{"compound": "strontium molybdenum oxide Sr2Mo3O8", "space_group": "C2/m", "system": "at the lattice parameters of Sr2Ti3O8", "method": "GGA-PBEsol", "calculated bandgap [eV]": 0.0}
{"compound": "intermetallic Sc3Ni4Zn2", "space_group": "C2/m", "method": "GGA-PBEsol", "elastic Debye temperature θ_D [K]": 349.8}
{"compound": "intermetallic Nb7Rh6", "space_group": "R-3m", "method": "PBEsol+DMFT", "largest persistent d-electron local moment in the paramagnet [μB]": 0.172, "largest instantaneous d-shell magnetic moment [μB]": 1.756, "quasiparticle mass renormalisation": 1.128}
{"compound": "B6 N3 P1 Sb2", "space_group": "P3m1", "method": "r²SCAN", "ρ [g/cc]": 5.001, "mean nearest-neighbour (NN) spacing [Å]": 1.820, "lattice parameter along the a axis [Å]": 2.882, "c [Å]": 17.61, "mean bond length between the N site and its 4 nearest neighbours [Å]": 1.686}
{"compound": "hafnium cobalt silicide HfCoSi", "space_group": "Pnma", "system": "(010) in-plane biaxial strain of +2%", "method": "rMS-RPBEl", "calculated bandgap [eV]": 0.0}
{"compound": "ordered Sn1.5Ge1.5Cl8", "space_group": "P1", "method": "rVV10", "V/N [Å3/atom]": 26}
{"compound": "intermetallic ReNi4", "space_group": "I4/m", "method": "SevenNet-0 (machine-learned potential)", "c44 [GPa]": 86.15, "polycrystalline Poisson's ratio ν (Hill average)": 0.390, "longitudinal wave speed c_L in a polycrystal [km s⁻¹]": 5.194, "isotropic aggregate V_S [km s⁻¹]": 2.203, "elastic Debye temperature θ_D [K]": 327.1}
{"compound": "lanthanum iridium gallium silicide La2Ir3GaSi4", "space_group": "P-4m2", "method": "v2-sregTM", "density of electronic states g(E) within roughly 0.2 eV on either side of the Fermi level [states/eV per atom]": 0.633}
{"compound": "IrCo2PdGa4", "space_group": "R-3m", "method": "r²SCAN", "incompressibility [GPa]": 172}
{"compound": "intermetallic MnRh2In", "space_group": "P4/mmm", "system": "(001) in-plane biaxial strain of +1%", "method": "optB86b-vdW", "magnetization M [μ_B/atom]": 1.1}
{"compound": "MnAl12", "space_group": "Im-3", "method": "r²SCAN", "R at 589 nm [%]": 70.86, "589 nm refractive index": 4.336, "imaginary refractive index (589 nm)": 5.572, "193 nm refractive index": 0.402, "imaginary refractive index (193 nm)": 2.475}
{"compound": "Br1 C2 Cs1 N2 Pd1", "space_group": "I4/mmm", "system": "under an applied pressure of 8 GPa", "method": "PET-OMAD-S (machine-learned potential)", "V/N [Å3/atom]": 19}
{"compound": "Nb1 Se2 Te2 Ti1", "space_group": "P3m1", "method": "BEEF-vdW", "formation enthalpy [eV per atom]": -0.7}
{"compound": "bismuth scandium oxide BiScO3", "space_group": "R3m", "method": "LAK", "electron effective mass m* [m_0]": 0.35}
{"compound": "PtPdNi5", "space_group": "Imm2", "method": "EAM (force field)", "remark": "without LO-TO splitting", "top zone-centre optical mode [cm^-1]": 292}
{"compound": "intermetallic Co3RuAl2", "space_group": "Cm", "method": "GGA-PBEsol", "density of electronic states g(E) within roughly 0.2 eV on either side of the Fermi level [states/eV per atom]": 1.202, "spin polarisation of the electronic states near the Fermi level [%]": -22.15, "maximum site-projected spin moment [μB]": 0.819}
{"compound": "MnGa2Se4", "space_group": "I-4", "system": "+1% uniaxial strain along [001], other dimensions held", "method": "HSE06", "mean nearest-neighbour (NN) spacing [Å]": 2.448, "shortest Ga–X distance (X in the first shell) [Å]": 2.426, "d_max from Ga to its first coordination shell [Å]": 2.427}
{"compound": "intermetallic La2Cu2Au3", "space_group": "C2/m", "system": "under an applied pressure of 3 GPa", "method": "GGA-PBEsol", "V/N [Å3/atom]": 20}
{"compound": "intermetallic RhNiAl2", "space_group": "Fm-3m", "method": "r²SCAN", "lattice parameter along the a axis [Å]": 5.864, "ρ [g/cc]": 7.100, "mean nearest-neighbour (NN) spacing [Å]": 2.539}
{"compound": "F4 H1 Li5", "space_group": "R-3m", "method": "LDA", "remark": "doubtful: it includes the strain energy of another functional's geometry", "formation enthalpy [eV per atom]": -2.7}
{"compound": "Ge1 O2", "space_group": "C2/m", "experiment": "Ge1 O2 (phase not stated): formation enthalpy = -580 kJ/mol, or -2 eV/atom (298 K)", "method": "r²SCAN", "formation enthalpy [eV per atom]": -1.7}
{"compound": "intermetallic RhPtNiGa", "space_group": "F-43m", "method": "r²SCAN", "formation enthalpy [eV per atom]": -0.4}
{"compound": "ordered SnS0.5Se1.5", "space_group": "Pmm2", "method": "rVV10", "ρ [g/cc]": 4.972, "mean nearest-neighbour (NN) spacing [Å]": 2.582, "lattice parameter along the a axis [Å]": 4.407, "unit-cell parameter b [Å]": 11.24, "c [Å]": 6.829, "mean bond length between the Sn site and its 6 nearest neighbours [Å]": 2.961}
{"compound": "Pt8Cu", "space_group": "I4/mmm", "system": "on the lattice of Rh8Cu", "method": "PET-OMat-S (machine-learned potential)", "c44 [GPa]": 137.7, "polycrystalline Poisson's ratio ν (Hill average)": 0.382, "longitudinal wave speed c_L in a polycrystal [km s⁻¹]": 4.811, "isotropic aggregate V_S [km s⁻¹]": 2.105, "elastic Debye temperature θ_D [K]": 294.5}
{"compound": "niobium tin telluride Nb3SnTe6", "space_group": "P6322", "method": "r²SCAN", "V/N [Å3/atom]": 29}
{"compound": "Bi2OS2", "space_group": "P4/nmm", "system": "at 2 GPa", "experiment": "Bi2OS2 (P4/nmm) at ambient pressure: a = 3.961, c = 13.808 Å (powder XRD)", "method": "rev-vdW-DF2", "lattice parameter along the a axis [Å]": 3.946, "c [Å]": 13.70, "ρ [g/cc]": 7.754, "mean nearest-neighbour (NN) spacing [Å]": 2.504}
{"compound": "intermetallic Co2PtFe8", "space_group": "C2/m", "method": "r²SCAN", "mean bond length between the Fe site and its 12 nearest neighbours [Å]": 2.623}
{"compound": "rhodium germanide Rh8Ge", "space_group": "I4/mmm", "system": "(110) in-plane biaxial strain of +1.5%", "method": "HSE06", "density of electronic states g(E) within roughly 0.2 eV on either side of the Fermi level [states/eV per atom]": 1.017}
{"compound": "B4NP2As", "space_group": "P3m1", "system": "at 7.5 GPa", "method": "r²SCAN", "lattice parameter along the a axis [Å]": 3.071, "c [Å]": 10.16, "ρ [g/cc]": 3.884, "mean nearest-neighbour (NN) spacing [Å]": 1.815}
{"compound": "intermetallic HfSc2Zn3", "space_group": "P4/mmm", "method": "HSEsol", "density of electronic states g(E) within roughly 0.2 eV on either side of the Fermi level [states/eV per atom]": 0.517}
{"compound": "C4H4FN3O", "space_group": "P21/c", "system": "at 2 GPa", "method": "r2SCAN+D3(BJ)", "electron effective mass m* [m_0]": 2.93}
{"compound": "vanadium cadmium oxide V4CdO10", "space_group": "Amm2", "system": "uniaxially strained by +0.75% along [001]", "method": "HSE12", "maximum site-projected spin moment [μB]": 0.786}